Calculated properties

Task: estimate the r2SCAN result for Co3NiSi8 in C2/m.
Answer: average volume per atom 13 Å³/atom

Q: What does PBE give for AlIn2Sb3 in P3m1 (remark: doubtful: it includes the strain energy of another functional's geometry)?
A: The formation energy is -0.1 eV per atom.

Q: What does PBE give for Sn2Si3Ge5 in R3m (-2.25% biaxial strain in the (11-20) plane)?
A: The mean density of states in a window of roughly ±0.2 eV centred on EF is 0.064 states/eV per atom, the E(ε) − E(0) is 10.99 meV atom⁻¹ and the mean in-plane stress σ∥ (positive = tensile) is -3.047 GPa.

Q: What does r2SCAN give for δ-titanium dihydride in Fm-3m (-1.5% biaxial strain in the (110) plane)?
A: The average volume per atom is 7 Å³/atom.
Measurements on unstrained TiH2 (Fm-3m) find a volume of 7.25 Å³/atom (diffraction).

Q: What does PBE give for HfMg2SiO6 in R3 (+2.4% uniaxial strain along [0001])?
A: The average transverse strain is -0.322 %.

Task: estimate the revPBE result for CoFe in Cmmm (-3% biaxial strain in the (001) plane).
Answer: calculated band gap Eg 0.0 eV
When unstrained CoFe (phase not stated) is measured, the band gap is 0 eV (metallic, no gap).

Task: estimate the MACE-MPA-0 (machine-learned potential) result for SnTiAs2Te2 in Imm2.
Answer: formation energy -0.3 eV per atom

Task: estimate the rev-vdW-DF2 result for Sn2VMoSe8 in P2/m (at 6 GPa).
Answer: calculated band gap Eg 0.0 eV

Q: What does PET-MAD-S 1.6 (machine-learned potential) give for GeCN2O in P2_1 (+2.25% shear strain between [100] and [010])?
A: The E(ε) − E(0) is 1.724 meV atom⁻¹ and the τ is 2.536 GPa.

Q: What does HSE06@PBE give for SnSi2O6 in C222?
A: The calculated smallest direct gap is 5.234 eV.

Q: What does AM05 give for TiScLa2O6 in Fm-3m?
A: The mean density of states in a window of roughly ±0.2 eV centred on EF is 0.408 states/eV per atom.

Task: estimate the PBE+D3(BJ) result for Hf2P3I3 in Pm.
Answer: mean density of states in a window of roughly ±0.2 eV centred on EF 0.197 states/eV per atom